Within DFT-PBE, a neutral P antisite on the Al site (PAl) (next to 4 As) in Al3InPAs3 [Amm2] (32-atom cell) is found to have a calculated widest band gap in the vicinity of the Fermi level of 0.347 eV and a calculated highest occupied to lowest unoccupied eigenvalue gap of 0.000 eV. the trirutile-type magnesium tantalate(001) surface (13.8 Å film) was studied in DFT-PBEsol, where its E_vac − E_CBM equals 4.81 eV. ilmenite-type MgGeO3 [R-3] was studied in DFT-PBEsol, where its cell parameter a equals 4.962 Å, its c equals 13.76 Å, its density equals 4.923 g/cm3, its average nearest-neighbor distance equals 1.902 Å and its average nearest-neighbor distance around Ge (CN = 6) equals 1.916 Å. Experimentally, it has a = 4.937, c = 13.741 Å (298 K, X-ray powder diffraction) and a density of 4.97 g/cm³ (ilmenite). A neutral S vacancy (VS) in NbWS2Se2 [P-6m2] (24-atom cell, from the pure elements) was studied in revPBE (remark: doubtful: it includes the strain energy of another functional's geometry), where its E_form equals 3.14 eV. A neutral O vacancy (site 3 of 6) in In2AlGaO6 [Cm] (30-atom cell) was studied in HSE06@PBE, where its calculated widest band gap in the vicinity of the Fermi level equals 2.377 eV and its calculated highest occupied to lowest unoccupied eigenvalue gap equals 2.377 eV. Within AM05, the WAlN2(11-20) surface [P3m1] (7.4 Å film) (remark: doubtful: it includes the strain energy of another functional's geometry) is found to have an E_surf of 1.55 J m-2. Pb2TeS [R-3m] (under -1.5% of biaxial strain in the (0001) plane ({111} on the underlying cubic axes)) was studied in DFT-HSE06, where its calculated widest band gap in the vicinity of the Fermi level equals 0.995 eV and its calculated highest occupied to lowest unoccupied eigenvalue gap equals 0.995 eV. PbGe [F-43m] was studied in PET-OMAD-S (machine-learned potential), where its mean atomic volume equals 31.6 Å³/atom. TaNbC2 [R-3m] was studied in WC, where its average DOS within approximately ±0.2 eV of the Fermi level equals 0.343 states/eV per atom and its ⟨v_F⟩ equals 7.345 10⁵ m/s. the Al2NP(11-20) surface [R3m] (5.2 Å film) was studied in DFT-PBE, where its ionization potential (IP) equals 5.19 eV. Within r2SCAN+SOC, the NbW(010) surface [Cmmm] (11.3 Å film) is found to have a work function φ of 4.67 eV. Within RPBE, the (010) surface of PtPdGeSi [P21/m] (3.6 Å film) is found to have an average DOS within approximately ±0.2 eV of the Fermi level of 0.639 states/eV per atom. SiGe5N8 [Cc] was studied in PBE0@PBE, where its calculated widest band gap in the vicinity of the Fermi level equals 4.947 eV and its calculated highest occupied to lowest unoccupied eigenvalue gap equals 4.947 eV. The (11-20) surface of Pb2SSe [R-3m] (8.5 Å film) was studied in DFT-PBE, where its ionization potential (IP) equals 4.62 eV. Within LDA (VWN), the gallium antimonide(100) surface [I-4m2] (13.6 Å film) is found to have an average DOS within approximately ±0.2 eV of the Fermi level of 0.438 states/eV per atom. the hafnium titanate(001) surface [P2/c] (5.0 Å film) was studied in DFT-HSE06, where its E_vac − E_CBM equals 2.60 eV. Within MACE-MPA-0 (machine-learned potential), MgCdZn2O4 [Amm2] is found to have an aggregate shear-wave velocity V_S of 2.340 km/s and an elastic Debye temperature θ_D of 325.4 K. Within DFT-PBEsol, ZrTiC2 [R-3m] is found to have a cell parameter a of 3.181 Å and a c of 15.49 Å. the FeVSi2(001) surface [P21] (9.1 Å film) was studied in DFT (LDA) (remark: doubtful: it includes the strain energy of another functional's geometry), where its E_surf equals 3.13 J m-2. Within DFT-r2SCAN, Na3LiCl4 [Pm-3m] (remark: doubtful: the cell and its end members may not have kept one structure) is found to have a ΔH_mix relative to NaCl (Fm-3m) and LiCl (Fm-3m) of 23.23 meV/atom. Within HSE06+D3(BJ)-ATM, Sc3Al2N5 [Immm] is found to have a calculated band gap E_g of 1.69 eV. Within HSE06@PBE, the aluminum tantalate(001) surface [P2/c] (9.9 Å film) is found to have an E_vac − E_CBM of 3.19 eV. Within DFT-PBE, the (010) surface of HfMoSi [Pnma] (3.5 Å film) (remark: doubtful: it includes the strain energy of another functional's geometry) is found to have an E_surf of 2.48 J m-2. the hexagonal niobium disilicide(0001) surface (6.6 Å film) was studied in PET-MAD-S 1.6 (machine-learned potential), where its E_surf equals 2.27 J m-2. Within r2SCAN+rVV10, F replacing C (FC) (next to 4 Mo and 2 W) in WMoC [Pnc2] (25% F) is found to have an average DOS within approximately ±0.4 eV of the Fermi level of 0.574 states/eV per atom. Within DFT-r2SCAN, the BaAl4(100) surface [I4/mmm] (13.6 Å film) is found to have a work function φ of 3.48 eV. Within DFT-r2SCAN, a neutral Mg-on-I antisite in a sheet of MgI2 (36-atom cell) is found to have a total spin moment per cell of 1 Bohr magnetons and a maximum spin magnetic moment on a single atom of 0.249 Bohr magnetons. the sodium lanthanum oxide(11-20) surface [R-3m] (7.2 Å film) was studied in SCAN, where its E_vac − E_CBM equals 0.97 eV. Rb2LiAu3 [P-3m1] was studied in r2SCAN+SOC (remark: doubtful: the gap is so narrow that the bands may be inverted), where its electron effective mass m* equals 0.43 m_0. the SnSiGe2(11-20) surface [R3m] (8.2 Å film, hydrogen-capped) was studied in DFT-PBEsol, where its ionization potential (IP) equals 4.52 eV. the K2BrI(110) surface [P4/mmm] (5.9 Å film) was studied in DFT-PBE, where its average nearest-neighbor distance equals 3.434 Å, its geometric slab thickness excluding atomic radii equals 3.327 Å and its shortest interatomic distance equals 3.354 Å. As replacing O (AsO) (site 1 of 4) in SrZrNb2O8 [C2] (6.25% As) was studied in DFT-PBE (remark: doubtful), where its average distance from the dopant site to its nearest neighbor equals 1.936 Å.